DFT results

[WC] CoPO (space group P213, no. 198): cell volume per atom = 10.3 Å³/atom
[HSE06] Hg2Au2La (space group I4/mmm, no. 139): bulk modulus K = 79 GPa
[HSE06] TiCu2Al (space group P63/mmc), +1.5% biaxial strain in the (0001) plane: average DOS within approximately ±0.2 eV of the Fermi level = 0.248 states/eV per atom
[HSE06] AlIn5P6 (space group Pm, no. 6): cell volume per atom = 24.7 Å³/atom
[PBEsol] Cu3MoTe4 (space group P-43m, no. 215): enthalpy of formation = -0.04 eV/atom
[r2SCAN+rVV10] VNi2Al (space group P4/mmm), +2% biaxial strain in the (001) plane: average DOS within approximately ±0.2 eV of the Fermi level = 0.903 states/eV per atom, ⟨vF⟩ = 3.323 10⁵ m/s, ΔE vs. the undeformed cell = 4.605 meV atom⁻¹, half-trace of the in-plane stress tensor (compression negative) = 3.472 GPa
[PBEsol] Pt3Co (space group C2/m, no. 12), moments aligned in the same direction: magnetic moment = 0.69 μB per atom; vs experimental value: Co0.25Pt0.75 (Pm-3m): saturation moment per atom 0.7 μB
[HSE12s] Co5Ta4Ti (space group P4/mmm, no. 123): average DOS within approximately ±0.2 eV of the Fermi level = 0.518 states/eV per atom
[HSE12] Li4Cu2La3 (space group C2/m, no. 12): average DOS within approximately ±0.2 eV of the Fermi level = 0.527 states/eV per atom
[MVS] SnAuCo2 (space group P4/mmm, no. 123), (100) biaxial strain, ε = -2%: magnetic moment = 0.60 μB per atom
[r2SCAN] CuNb2 (space group P63/mmc, no. 194), under an applied pressure of 20 GPa: ΔV/V0 = -8.878 %
[r2SCAN] WHfO4 (space group P4/nmm, no. 129), (001) biaxial strain, ε = +1%: length of lattice vector a = 3.584 Å, c-axis lattice parameter = 9.745 Å, theoretical density = 11.31 g/cm³, mean NN distance = 2.159 Å, minimum first-shell coordination distance d_min of O = 2.145 Å, longest center-to-vertex distance in the O coordination polyhedron = 2.534 Å
[HSE06+D3] SnHf4S9Se (space group P3m1, no. 156): computed lowest direct bandgap = 2.189 eV, hole conductivity effective mass (directional harmonic mean) = 0.318 m0
[SCAN0] MgSnPbTe3 (space group Imm2, no. 44): computed lowest direct bandgap = 1.833 eV
[PBEsol] ZnHgPbTe3 (space group I4mm, no. 107), under an applied pressure of 1 GPa: average DOS within approximately ±0.2 eV of the Fermi level = 0.466 states/eV per atom
[PET-OMat-S (machine-learned potential)] MnAuCu (space group I4mm): VRH shear modulus G = 31.07 GPa, polycrystalline Young's modulus (Hill) = 85.86 GPa, elastic stiffness constant C11 = 126.2 GPa, elastic stiffness constant C12 = 122.9 GPa, elastic stiffness constant C13 = 103.3 GPa, elastic stiffness constant C33 = 187.6 GPa
[r2SCAN] AlScYLaO6 (space group R3, no. 146), -1% strain applied along the [11-20] axis: cell volume per atom = 12.4 Å³/atom
[PBEsol] Pt3Fe5Mn2 (space group P2/m, no. 10), keeping the Mn2Fe5Ni3 lattice (remark: doubtful): computed bandgap energy = 0.00 eV
[r2SCAN] PdTiSi2 (space group P4/mmm, no. 123), (001) biaxial strain, ε = +2% (remark: doubtful): ⟨vF⟩ = 4.515 10⁵ m/s
[rVV10] C6H12N2S4Sn (space group C2/c, no. 15): cell volume per atom = 12.1 Å³/atom
[PBEsol] Ag2BaSiSe2Te2 (space group Fmm2, no. 42): enthalpy of formation = -0.62 eV/atom
[r2SCAN] AlSc3In2N6 (space group Pm, no. 6): electron effective mass m* = 0.54 m0
[optB88-vdW] Sc2STe2 (space group R-3m): average DOS within approximately ±0.2 eV of the Fermi level = 0.097 states/eV per atom
[HSE06] Ni6Fe6CoMn3 (space group I4mm, no. 107), -1.5% strain applied along the [001] axis: average DOS within approximately ±0.4 eV of the Fermi level = 0.285 states/eV per atom, spin polarization ratio near the Fermi energy = -35.65 %, largest local spin magnetic moment μ_spin = 3.783 Bohr magnetons
[HSE06] In5AlN3P3 (space group P3m1): computed bandgap energy = 0.00 eV
[HSE06] GaSr3 (space group P4/mmm, no. 123): bulk modulus K = 17 GPa
[HSE06] MoSnS4 (space group Cm, no. 8), keeping the SnMoSe4 lattice: computed bandgap energy = 0.00 eV
[PBEsol] NiMo2Nb (space group R-3m, no. 166): cell volume per atom = 14.9 Å³/atom
[r2SCAN] In7NAs6 (space group R3m, no. 160), (0001) biaxial strain, ε = +1.6%: ΔE vs. the undeformed cell = 4.797 meV atom⁻¹, half-trace of the in-plane stress tensor (compression negative) = 1.850 GPa
[PBEsol] CoPbNaH6 (space group Cm, no. 8): theoretical density = 5.384 g/cm³, mean NN distance = 1.721 Å, length of lattice vector a = 8.176 Å, b-axis lattice constant = 4.722 Å, c-axis lattice parameter = 4.716 Å, cell angle beta (conventional cell) = 90.15 °
[PBEsol+U] InMnAgTe3 (space group Cm, no. 8), spin spiral, turn angle 120°: magnetic moment = 0.01 μB per atom
[PET-OMAD-S (machine-learned potential)] Zn8S5Se2Te (space group P3m1) (remark: without LO-TO splitting): highest-frequency Γ mode without LO–TO splitting = 332 cm⁻¹